Calculations on the (11-20) face of ZnGaInO4 in R3m (6.6-Å-thick slab) with LDA yield a CBM depth below vacuum of 5.0 eV. With LDA, we obtain for the (11-20) surface of wurtzite ZnO in P63mc (9.9 Å film) a CBM depth below vacuum of 5.3 eV. Measurements on it find an electron affinity of 4.38 eV ((11-20) face). With HSE06@PBE, we obtain for the (11-20) face of ZrMgO3 in R3c (5.3-Å-thick slab) a CBM depth below vacuum of 1.8 eV. With PBE, we obtain for the (110) face of Al2Sc3N5 in I4/mmm (4.3-Å-thick slab) a CBM depth below vacuum of 2.3 eV. With HSEsol, we obtain for the (100) face of CuBiSeO in P4/nmm (7.9-Å-thick slab) a CBM depth below vacuum of 3.7 eV. Calculations on the (010) face of demicheleite-(I) (BiSI) (4.2-Å-thick slab) with PBE0@PBE yield a CBM depth below vacuum of 3.5 eV. In experiments on BiSI (Pnma), the electron affinity is 4.3 eV (film, nanostructure, UPS ionisation energy minus optical gap). With PBEsol, we obtain for the (10-10) face of Hg3Cd3S3TeSe2 in P31m (6.4-Å-thick slab) a CBM depth below vacuum of 4.2 eV. Calculations on the (010) surface of Ta2O5 in Cmmm (6.5 Å film) with PBE yield a CBM depth below vacuum of 3.5 eV. As measured, Ta2O5 (phase not stated) has an electron affinity of 3.2 eV.